Crystal & Symmetry & Case & Method & Remark & Result & experiment \\
\hline
NiAs-type titanium monosulfide(10$\bar{1}$0) slab & - & 5.6 Å slab & DFT-PBE & - & vacuum work function 3.69 eV & - \\
trigonal Ga$_2$AlN$_3$(11$\bar{2}$0) slab & P3m1 & 9.5 Å slab & HSE06@PBE & - & VBM depth below vacuum 6.61 eV & - \\
SnSiO4 & Cmmm & Bi substituting for Si, under +1.5% of biaxial strain in the (001) plane ({001} on the underlying tetragonal axes), 1 in 4 & DFT (LDA) & doubtful & net μ$_{spin}$ per cell 0.230 Bohr magnetons; highest spin magnetic moment among all atomic sites 0.047 Bohr magnetons & - \\
orthorhombic Ti$_2$CSi & Pmm2 & neutral Si-site vacancy (V$_\text{Si}$), +0.8% biaxial strain in the (001) plane of the ordered structure, 32-atom supercell & DFT-PBEsol & - & DOS within ~0.4 eV of E$_F$ 0.702 states/eV per atom & - \\
tistarite (titanium(III) oxide) & - & (0001) facet, 9.3 Å slab & DFT (LDA) & doubtful: it includes the strain energy of another functional's geometry & surface energy per unit area 2.08 J/m^2 & - \\
orthorhombic silica (SiO$_2$) & C222$_1$ & (110) facet, 4.3 Å slab & PBE0@PBE & - & calculated E$_g$^dir 8.263 eV & bulk SiO2 (P42/mnm): optical gap 8.75 eV (single crystal, 290 K, optical absorption threshold) \\
zinc-blende indium nitride(110) slab & - & 10.6 Å slab & DFT-HSE06 & - & calculated E$_g$^dir 1.088 eV & bulk InN (zincblende, F-43m): band gap 0.61 eV (direct) \\
WMo2TaN4 & P-6m2 & - & r²SCAN+rVV10 & - & DOS within ~0.4 eV of E$_F$ 0.321 states/eV per atom & - \\
HfZrN2 & P4/mmm & - & DFT-PBE & - & DOS within ~0.4 eV of E$_F$ 0.299 states/eV per atom & - \\
tetragonal Na$_2$Al$_2$SiGe & P4mm & neutral Na-site vacancy (V$_\text{Na}$) (next to 4 Al, 1 Ge, 4 Na and 4 Si), simulation box of 24 atoms & DFT-PBE & - & DOS within ~0.4 eV of E$_F$ 0.178 states/eV per atom & - \\
PdAu & P4/nmm & (110) surface, 8.1 Å film & DFT-PBE & - & vacuum work function 5.22 eV & - \\
FeCoNi2B4 & Pm & neutral Fe-on-Ni antisite (site 2 of 2), 32-atom cell & DFT-PBEsol & doubtful: the average over energy may be far from the value at the Fermi level itself, and can even change the other way & DOS within ~0.4 eV of E$_F$ 0.391 states/eV per atom & - \\